Calculated properties

SrSi4O9 [C2]
functional: r²SCAN
atomic volume: 14 Å³ per atom

Zr₂Ta₃Hg₂C₄ [P3̄m1]
functional: GGA-PBEsol
atomic volume: 14 Å³ per atom

Ga₄Al₁₂As₁₅Te [I4̄3m]
functional: r²SCAN
atomic volume: 23 Å³ per atom

Ni(VO)2(PO4)2 [P21/c]
functional: r2SCAN+U
atomic volume: 11 Å³ per atom

Bi₅As₁₁O₂₃ [P1]
functional: r2SCAN+rVV10
atomic volume: 16 Å³ per atom

Na₂Hf(BO₃)₂ [R3̄]
functional: r2SCAN+rVV10
atomic volume: 11 Å³ per atom

Sc₁₃Ge₁₆ [Cmmm]
functional: r²SCAN
atomic volume: 20 Å³ per atom

Ni₆InTe₂ [I4mm]
functional: r²SCAN
atomic volume: 15 Å³ per atom

ZnS (zinc sulfide) [P6₃mc]
functional: r²SCAN
atomic volume: 20 Å³ per atom
lab value: volume 19.78 Å³/atom (16-layer polytype, diffraction)

β″-MgAl₃
functional: r²SCAN
atomic volume: 17 Å³ per atom

MgIr₂Al [P4/mmm]
functional: r²SCAN
atomic volume: 14 Å³ per atom

HfTa₉O₂₅ [P1̄]
functional: r²SCAN
atomic volume: 12 Å³ per atom

CoRuAl₂ [P4/mmm]
functional: r²SCAN
atomic volume: 12 Å³ per atom

ScZr₂C₂N [P3̄m1]
functional: r²SCAN
atomic volume: 13 Å³ per atom

CaPb₂O₂Br₂ [Pnma]
functional: r2SCAN+rVV10
atomic volume: 27 Å³ per atom

Lu₃Hf₂N₅ [I4/mmm]
functional: r²SCAN
atomic volume: 12 Å³ per atom

LuBi₂ScO₈ [C2/c]
functional: r²SCAN
atomic volume: 13 Å³ per atom

CaCu₃Ti₄O₁₂ (calcium copper titanate) [Im3̄]
functional: r²SCAN
atomic volume: 10 Å³ per atom
lab value: volume 10.15 Å³/atom (diffraction)

Sr3Ca(O2)4 [P4/mmm]
functional: r²SCAN
atomic volume: 13 Å³ per atom

CsNiPd₁₄BS₂ [P1]
functional: r²SCAN
atomic volume: 18 Å³ per atom

Hf2TiAu2B4 [Immm]
functional: r²SCAN
atomic volume: 12 Å³ per atom

Sr₂YS₃ [P6₃/mmc]
functional: r2SCAN+rVV10
atomic volume: 25 Å³ per atom

SrGeTe₂ [R3̄m]
functional: r2SCAN+rVV10
atomic volume: 32 Å³ per atom

Al₃₅Si₂P₃₅ [P3m1]
functional: r²SCAN
atomic volume: 21 Å³ per atom